tetragonal FeIr8 in No. 139 was studied in r²SCAN, where its mean atomic volume equals 14.0 Å³/atom. monoclinic FeNa3O3 in No. 9 was studied in r2SCAN+U, where its ρ equals 3.00 g/cc and its decomposition energy (negative if stable) equals 7 meV/atom. Within r2SCAN+rVV10, the chalcopyrite CdSb2Si (211) surface is found to have a surface formation energy of 0.70 J/m^2. the hexagonal MnNbSi (11-21) surface in No. 189 was studied in r²SCAN, where its surface formation energy equals 2.23 J/m^2. Within r²SCAN, monoclinic AsSe2 in No. 5 is found to have a mean atomic volume of 28.9 Å³/atom. the orthorhombic HfSbZr (101) surface in No. 62 was studied in r²SCAN, where its surface formation energy equals 1.40 J/m^2. Within TASK, monoclinic ClK3Te in No. 11 is found to have a computed E_gap of 4.10 eV. Within r²SCAN, Ti6Co7Al17 in Fm-3m is found to have a ρ of 4.72 g/cc, a decomposition energy (negative if stable) of -17 meV/atom, a cohesive energy per atom of 4.60 eV per atom and a density of states at the Fermi energy of 0.53 per eV per atom. orthorhombic Al2O5Pb in No. 63 was studied in r²SCAN, where its bulk modulus equals 152 GPa. Within rev-vdW-DF2, trigonal PtS2Th in No. 156 is found to have a mean atomic volume of 22.7 Å³/atom. Within a learned potential (on structures that it relaxed and DFT didn't), NaCa2Cl5 in Cmcm (ion: Na, by: vacancy, directions: 1) is found to have a diffusion barrier of sodium vacancies along the easiest route, computed with a machine-learning force field (MLFF) of 0.33 eV. Within r²SCAN, rhombohedral Mn5Ni8Sn3 in No. 166 is found to have a net magnetization of 1.43 μB/atom. Within HSE06, MgZn3O4 in I4/mmm is found to have a computed E_gap of 3.15 eV. Measurements on MgZn3O4 (alloy, P63mc) find a band gap of 3.83 eV (film, optical absorption). alpha-O3SiSr was studied in HSE06, where its computed direct band gap equals 6.48 eV and its computed E_gap with SO coupling equals 6.42 eV. the monoclinic Cd2PPb2Sb3 (111) surface in No. 5 was studied in r2SCAN+rVV10, where its surface formation energy equals 0.40 J/m^2. Within HSE06, orthorhombic Fe6O13Sr4 in No. 45 is found to have an E_f of -2.18 eV per atom.